Calculated properties

With r2SCAN meta-GGA, we obtain for the 197Au Mössbauer spectrum of Ca2AuAl7 (space group P-4m2, no. 115) a quadrupole splitting (Au) of -1.13 mm/s, a field gradient Vzz (Au) of -10.7 ×10²¹ V/m² and a field gradient's asymmetry (Au) of 0.00.
Calculations on Ag5SbS4 (space group Cmc21) (on the r2SCAN structure) with evGW0 yield a computed least direct gap of 1.71 eV. Measurements on Ag5SbS4 (Cmc21) find a band gap of 1.62 eV (stephanite, powder, diffuse reflectance spectroscopy).
Calculations on Ba7PtAg4 (space group Cm, no. 8) with r2SCAN meta-GGA yield a field gradient Vzz (Pt) of 3.72 ×10²¹ V/m² and a field gradient's asymmetry (Pt) of 0.51.
With r2SCAN shifted to the HSE06 gap, we obtain for La4O4Te3 (space group Amm2, no. 38) a refractive index at 589 nm of 2.69.
Calculations on a barium antisite on the calcium site (Ba(Ca)) in Ba3Ca2Si2N6 (space group C2/c, no. 15) (in the growth that favours it most) with r2SCAN with HSE06 band edges yield a formation energy with Fermi level at valence band top (charge +1) of 0.22 eV, a formation energy with Fermi level at valence band top (charge 0) of 0.33 eV and a formation energy with Fermi level at valence band top (charge -2) of 5.75 eV.
Calculations on a niobium atom occupying a tantalum lattice site (Nb(Ta)) in Ta2O5 (space group Cm, no. 8) (site 2a at 0.48 0 0.45, in the growth that favours it most) with r2SCAN with HSE06 band edges (remark: further charges may be stable) yield a formation energy with Fermi level in mid gap of 1.89 eV.
With r2SCAN meta-GGA, we obtain for Ti5Pt4Au (space group P4/mmm, no. 123) a field gradient Vzz (Au) of -17.8 ×10²¹ V/m², a field gradient's asymmetry (Au) of 0.00, a quadrupole coupling size (Au) of 235 MHz and a highest NQR line (Au) of 118 MHz.
Calculations on a Bi2S3(100) (Pnma)/SrBr2(001) (P4/n) stack with r2SCAN+rVV10 with HSE06 band edges yield a conduction offset (film less substrate) of -3.26 eV.